crystal  space group  system  theory  remark  result  experiment
magnesium oxide  -  (110) biaxial strain, ε = +2%  DFT (PBEsol)  without LO-TO splitting  highest zone-center phonon 378 cm-1  unstrained MgO (rocksalt, Fm-3m): highest zone-centre phonon = 396.5 cm⁻¹ (single crystal, 295 K, infrared reflectance)
rocksalt calcium sulfide  -  pressurized to 4 GPa  PET-OMAD-S (machine-learned potential)  -  bulk modulus 77 GPa  CaS (Fm-3m) at ambient pressure: bulk modulus = 64 GPa
ScInAlN₃  P3m1  -  DFT (PBEsol)  -  formation energy -1.0 eV/atom  -
cubic Ti₃Sb  -  -  DFT (r2SCAN)  -  density of states within about 0.2 eV of the Fermi level 1.525 states/eV per atom  -
GeSiC₂  P-4m2  uniaxial strain ε = +0.5% along [001]  GFN1-xTB (tight binding)  -  theoretical band gap 2.2 eV  -
ZrTe  P-6m2  +2.4% uniaxial strain along [0001]  r2SCAN+SOC  -  volume 24 Å³/atom  unstrained ZrTe (P-6m2): volume = 23.63 Å³/atom (diffraction)
WRe  Pm-3m  -  DFT (r2SCAN)  -  volume 15 Å³/atom  -
β1-trinickel silicide  -  -  DFT (r2SCAN)  doubtful: the average over energy may be far from the value at the Fermi level itself, and can even change the other way  density of states within about 0.2 eV of the Fermi level 0.548 states/eV per atom  -